Computed values

1. Al4As3Sb (space group No. 156): PBEsol volume 24.4 Å3/atom
2. alpha-silicon nitride (space group No. 159), -0.5% biaxial strain in the (0001) plane: PBE lattice strain perpendicular to the (0001) planes 0.302 %
3. Fe5Ni3 (space group No. 21), +2% biaxial strain in the (001) plane: SevenNet-0 (machine-learned potential) E_strain 6.567 meV per atom, mean in-plane stress σ_∥ (positive = tensile) 4.540 GPa
4. FeMoSi2 (space group P21), +1% biaxial strain in the (001) plane: MACE-MPA-0 (machine-learned potential) E_strain 2.293 meV per atom, mean in-plane stress σ_∥ (positive = tensile) 2.793 GPa
5. Fe2CoPd2 (space group No. 107): r2SCAN magnetization M 1.78 μ_B/atom
6. gallium arsenide (GaAs), -2% biaxial strain in the (001) plane: PBE (remark: without LO-TO splitting) highest-frequency Γ mode without LO–TO splitting 265 cm-1; vs expt.: unstrained GaAs (F-43m): highest zone-centre phonon = 269 cm⁻¹ (far-infrared ellipsometry)
7. ZrTi4N5 (space group No. 87), +1.2% uniaxial strain along [100]: GFN1-xTB (tight binding) volume 9.4 Å3/atom
8. Ru2CoNi (space group No. 156), on the lattice of Ru2IrNi: PBE avg. NN distance r_NN 2.596 Å, avg. NN distance at the Co site (12 neighbors) 2.649 Å
9. Cs2KInI6 (space group No. 225), +2.4% biaxial strain in the (001) plane, other dimensions held: PBE electron effective mass 0.32 m_e
10. Ga3AlAs4 (space group P3m1): rev-vdW-DF2 (remark: without LO-TO splitting) highest-frequency Γ mode without LO–TO splitting 358 cm-1
11. Hf3Al3C5 (space group No. 194), -0.5% biaxial strain in the (0001) plane: PET-MAD-S 1.6 (machine-learned potential) volume 11.8 Å3/atom
12. BiSbS3, 2D sheet, +0.75% uniaxial strain in its plane, at right angles to a shortest lattice vector: PBE (remark: doubtful) VBM depth below vacuum 6.12 eV
13. Na2TaNbO6 (space group No. 148): MS2 volume 11.9 Å3/atom
14. Ba2CdSnH8 (space group P4mm): PBE+D3(BJ) volume 14.5 Å3/atom
15. TaNb (space group Cmmm), on the lattice of TaW: PET-OMAD-S (machine-learned potential) minimum optical phonon frequency ω_min at the Γ point (imaginary modes negative) 108.8 cm-1
16. NbWTi2O8 (space group P2/m), -2% biaxial strain in the (010) plane: RPBE computed band gap 0.00 eV
17. GeSiO4 (space group No. 65), +1% biaxial strain in the (001) plane: rigid-ion Morse (force field) E_strain 2.486 meV per atom, mean in-plane stress σ_∥ (positive = tensile) 4.391 GPa
18. Zn2Hg2S2TeSe (space group No. 6), -1.5% biaxial strain in the (001) plane: PET-OMat-S (machine-learned potential) volume 26.3 Å3/atom
19. Sn3Si5 (space group No. 215): GFN1-xTB (tight binding) (remark: without LO-TO splitting) highest-frequency Γ mode without LO–TO splitting 437 cm-1
20. tetragonal zirconium oxysulfide, -0.75% biaxial strain in the (001) plane: PBE minimum optical phonon frequency ω_min at the Γ point (imaginary modes negative) 162.8 cm-1
21. ZrTi2MoN4 (space group No. 160), at 1.5 GPa: revPBE density of states within about 0.2 eV of the Fermi energy 0.462 states/eV per atom
22. Cu2Al2SSe3 (space group No. 5): PET-OMAD-S (machine-learned potential) ΔE_f -0.65 eV atom⁻¹
23. Mn4CoPtNi2 (space group No. 99): PBE magnetization M 2.25 μ_B/atom
24. SiTi (space group No. 225): revPBE volume 16.8 Å3/atom